{"formula": "GaN", "case": "+1.5% shear strain between [1-100] and [0001]", "experiment": "unstrained GaN (P63mc): band gap 3.4 eV (bulk)", "xc": "HSE06@PBE", "theoretical smallest direct gap [eV]": 3.178}
{"formula": "Ge2CO6", "sg": "C2", "case": "+1.6% biaxial strain in the (001) plane", "xc": "HSE06@PBE", "theoretical smallest direct gap [eV]": 5.698}
{"formula": "BaSrCd4As4", "sg": "P-3m1", "xc": "PBE0@PBE", "theoretical smallest direct gap [eV]": 1.400}
{"formula": "B2 RbCl", "case": "-1.2% biaxial strain in the (110) plane", "experiment": "unstrained RbCl (rocksalt, Fm-3m): band gap 8.2 eV (80 K, direct, Γ15(3/2)-Γ1 interband threshold, optical absorption)", "xc": "GW (G0W0@PBEsol)", "theoretical smallest direct gap [eV]": 7.792}
{"formula": "Pb2SeTe", "sg": "R-3m", "case": "+2% biaxial strain in the (0001) plane", "experiment": "unstrained PbSe0.5Te0.5 (alloy, Fm-3m): band gap 0.3 eV (300 K, optical gap)", "xc": "DFT-PBEsol", "theoretical smallest direct gap [eV]": 0.435}
{"formula": "Ge2ZrTiO8", "sg": "P2", "xc": "DFT-PBE", "theoretical smallest direct gap [eV]": 2.686}
{"formula": "InGa3N4", "sg": "P-4m2", "experiment": "InGa3N4 (alloy, P63mc): band gap 2.55 eV (film, 105 nm, 295 K, optical transmission)", "xc": "PBE0", "theoretical smallest direct gap [eV]": 2.782}
{"formula": "BiInSb2S6", "sg": "R3m", "case": "at 2 GPa", "xc": "DFT-r2SCAN", "theoretical smallest direct gap [eV]": 0.538}
{"formula": "alpha-SnS", "case": "-2.4% biaxial strain in the (100) plane", "experiment": "unstrained SnS (orthorhombic, Pnma): smallest direct gap 1.3 eV (approximate)", "xc": "rev-vdW-DF2", "theoretical smallest direct gap [eV]": 0.910}
{"formula": "wolframite-type ScTaO4", "sg": "P2/c", "xc": "DFT-PBEsol", "theoretical smallest direct gap [eV]": 4.114}
{"formula": "wurtzite InAs", "experiment": "InAs (wurtzite, P63mc): band gap 0.48 eV (nanostructure, 10 K, polarized photocurrent spectroscopy)", "xc": "HSE03", "theoretical smallest direct gap [eV]": 0.272}
{"formula": "marcasite FeS2", "xc": "DFT-HSE06", "theoretical smallest direct gap [eV]": 3.077}